DFT results

compound; space group; case; theory; remark; result; expt.
BaSr3SSe3; Pmmm; -; WC; doubtful: it includes the strain energy of another functional's geometry; mixing energy relative to Ba4SSe3 and Sr4SSe3 in the Pmmm structure 14.70 meV atom⁻¹; -
tetragonal BaAl2Zn2; I4/mmm; -; TM; -; average DOS within approximately ±0.2 eV of the Fermi level 0.429 states/eV per atom; -
tetragonal LaPt5Al2; I4/mmm; -; r²SCAN; -; "a-axis lattice constant 4.159 Å; unit-cell parameter c 15.39 Å; crystallographic density Dx 14.58 g cm⁻³; mean nearest-neighbour distance 2.667 Å"; -
InAlTe2; I4/mcm; -; r²SCAN; -; "polycrystalline shear wave velocity 1.536 km s⁻¹; ΘD (elastic) 158.9 K"; -
Mg2ZnO3; P3m1; at 12 GPa; r²SCAN; -; mean atomic volume 10.3 Å3/atom; -
hexagonal ScZn2; P6/mmm; -; r²SCAN; -; "polycrystalline shear wave velocity 3.268 km s⁻¹; ΘD (elastic) 417.7 K"; -
FrKBr2; R-3m; -; HSE06; without LO-TO splitting; highest Γ-point phonon frequency 107 1/cm; -
hexagonal Zr6PtSb2; P-62m; (11-20)-plane biaxial strain: +2.4%; r²SCAN; without LO-TO splitting; highest Γ-point phonon frequency 217 1/cm; -
tetragonal Rb2CsNbSe4; I-42m; -; PBEsol; -; mean atomic volume 45.1 Å3/atom; -
orthorhombic Y4GaN5; Immm; -; DD-PBE0; -; calculated smallest valence-to-conduction band gap at the same k-point 1.683 eV; -
tetragonal CaGa4; I4/mmm; at the lattice parameters of BaGa4; r²SCAN; -; calculated band gap 0.00 eV; -
triclinic AgGeSiP3; P1; -; SevenNet-0 (machine-learned potential); -; mean atomic volume 21.0 Å3/atom; -
tetragonal Mg2ScPb; P4/mmm; at the lattice parameters of Mg2ScSn; HSE06; -; calculated band gap 0.00 eV; -
CoBi2O6; P-31m; +0.8% uniaxial strain along [0001]; PBEsol; doubtful: two programs disagree under PBEsol; "average DOS within approximately ±0.2 eV of the Fermi level 0.523 states/eV per atom; spin polarization around the Fermi energy -48.45 %; uniaxial stress σ (positive in tension) 0.214 GPa"; -
orthorhombic HfSn2; Cmcm; -; AM05; -; average DOS within approximately ±0.2 eV of the Fermi level 0.369 states/eV per atom; -
trigonal CsYCdBr6; P312; -; PET-OMAD-S+D3(BJ) (machine-learned potential); doubtful: it relaxed to a cell whose proportions differ from the given one's by over 8%; mean atomic volume 35.8 Å3/atom; -
triclinic AsPO2F6; P-1; -; r2SCAN+D3(BJ); -; electron band mass 1.14 m₀; -
orthorhombic MnAl; Cmcm; -; HSE06; -; calculated band gap 0.00 eV; -
tetragonal Gd3ZrO; P-4m2; -; PBEsol; -; net spin moment 0.00 Bohr magnetons per atom; -
monoclinic ordered Mg0.75Zn0.25Se0.25Te0.75; Cm; -; HSE06; -; calculated smallest valence-to-conduction band gap at the same k-point 2.506 eV; -
rhombohedral RbYSeTe; R3m; -; MS2; -; calculated band gap 1.73 eV; -
L12-ordered Au3Cu; -; uniaxial strain ε = -4.5% along [111]; r²SCAN; doubtful; "average DOS within approximately ±0.2 eV of the Fermi level 0.280 states/eV per atom; mean carrier speed at the Fermi energy 9.714 10⁵ m/s; strain-induced change in total energy 10.35 meV atom⁻¹"; -
trigonal MgGeN2; P3m1; uniaxial strain ε = -3% along [0001]; GLLB-SC; -; calculated band gap 1.30 eV; MgGeN2 (Pna21): band gap = 4.28 eV (film, optical transmittance)
rhombohedral Nb2AlC; R-3m; (0001)-plane biaxial strain: -1.5%; HSE06; -; wavenumber of the lowest-lying optical phonon at the Brillouin zone centre (negative if imaginary) 165.2 1/cm; -
tetragonal MoPdNi2Ge2; P4mm; -; r²SCAN; -; average DOS within approximately ±0.2 eV of the Fermi level 0.811 states/eV per atom; -
Zr2PbGeS6Se2; Cm; -; HSE06+D3(BJ); -; calculated band gap 0.93 eV; -
monoclinic YSc2In3Te4S2; C2; -; MACE-MPA-0 (machine-learned potential); -; maximum zone-centre phonon frequency ω_max of the modelled cell 265.7 1/cm; -
tetragonal YLuHgO2; I4mm; -; MACE-MPA-0 (machine-learned potential); doubtful: it relaxed to a cell whose proportions differ from the given one's by over 8%; mean atomic volume 19.3 Å3/atom; -
Zr2VMo; R-3m; -; r²SCAN; -; bulk modulus K 131 GPa; -
monoclinic Cs2AuAlH6; Cm; -; PET-OMat-S (machine-learned potential); -; wavenumber of the lowest-lying optical phonon at the Brillouin zone centre (negative if imaginary) 29.86 1/cm; -
Ba5Te3SSe; Cm; +1.8% shear strain between [001] and [010]; HSE06; -; "mean nearest-neighbour distance 3.334 Å; minimum first-shell distance around Ba 3.242 Å; first-shell Ba bond distance (max.) 3.541 Å"; -
V3Mo2; R-3m; -; r²SCAN; -; "crystallographic density Dx 8.109 g cm⁻³; mean nearest-neighbour distance 2.595 Å; a-axis lattice constant 4.240 Å; unit-cell parameter c 13.60 Å; average V-site bond length (14 nearest neighbors) 2.813 Å"; -